According to r²SCAN+rVV10, LiMgPO4 (Pnma) has a mean atomic volume of 9.8 Å3/atom. In the lab, it shows a volume of 10.05 Å³/atom (diffraction).